{"formula": "barium hexafluoroplatinate (BaPtF6)", "sg": "R-3", "xc": "DD-r2SCANH with spin-orbit coupling", "calculated VBM–CBM gap [eV]": 7.2}
{"formula": "rubidium tetrafluoroborate (RbBF4)", "sg": "I-4", "xc": "HSE06", "calculated VBM–CBM gap [eV]": 9.8}
{"formula": "ferric oxide (Fe2O3)", "sg": "P-1", "expt.": "Fe2O3 (α, corundum type, R-3c): band gap = 2.1 eV", "xc": "r2SCAN+U", "calculated VBM–CBM gap [eV]": 1.7}
{"formula": "Cu3PS4", "sg": "P63mc", "xc": "r2SCAN+rVV10", "calculated VBM–CBM gap [eV]": 0.8}
{"formula": "Ag1 Br4 Mn1", "sg": "Fdd2", "xc": "r2SCAN+U", "calculated VBM–CBM gap [eV]": 0.0}
{"formula": "mercury(II) bromide iodide (HgIBr)", "sg": "Cm", "expt.": "HgIBr (alloy, Cmc21): band gap = 2.7 eV (approximate absorption edge from UV-vis diffuse reflectance)", "xc": "HSE06", "calculated VBM–CBM gap [eV]": 2.9}
{"formula": "H7 Sc4", "sg": "P-43m", "xc": "r²SCAN", "calculated VBM–CBM gap [eV]": 0.0}
{"formula": "K1 Pr1 S2", "sg": "R-3m", "xc": "HSEsol", "remark": "4f levels left out", "calculated VBM–CBM gap [eV]": 3.0}